At the r2SCAN meta-GGA level, CsInCl3 (space group Fm-3m) shows an atomic volume of 33.2 Å³/atom.

At the HSE06 hybrid DFT level, δ-AuSn (space group P63/mmc, No. 194) (uniaxial strain ε = +1% along [11-20]) (remark: doubtful: differences from other cells or methods may come from unequal k-meshes, smearings or other settings) shows an atomic volume of 23.1 Å³/atom. As measured, unstrained AuSn (P63/mmc) has a volume of 22.35 Å³/atom (diffraction).

At the r2SCAN+SOC level, NbRu7 (space group Cmm2, No. 35) shows an atomic volume of 14.0 Å³/atom.

At the PET-OMat-S (machine-learned potential) level, Ba2ZrPtO6 (space group Fm-3m) shows an atomic volume of 14.2 Å³/atom.

At the HSE12s level, Mg3Pt4Zn (space group I4/mmm) shows an atomic volume of 15.1 Å³/atom.

At the DFT-LDA level, CsRb3Tl2In2Te4 (space group Pm, No. 6) shows an atomic volume of 39.1 Å³/atom.

According to rVV10, Cu2MoBr6 (space group R-3, No. 148) (under biaxial strain of -2.4% in the (0001) plane) has an atomic volume of 25.3 Å³/atom.

According to HISS, ordered TaAs0.5P0.5 (space group Pmc21, No. 26) has an atomic volume of 16.7 Å³/atom.

At the DFT-LDA level, Ti2Bi (space group I4/mmm) (+3% biaxial strain in the (100) plane) shows an atomic volume of 19.3 Å³/atom.

At the BEEF-vdW level, Cu2CdSnTe4 (space group I-42m, No. 121) shows an atomic volume of 32.1 Å³/atom.

At the optPBE-vdW level, Be2ZnCdS4 (space group Pm, No. 6) shows an atomic volume of 18.5 Å³/atom.

According to PET-OMAD-S (machine-learned potential), CaMgAg4Se8 (space group I-4, No. 82) has an atomic volume of 23.1 Å³/atom.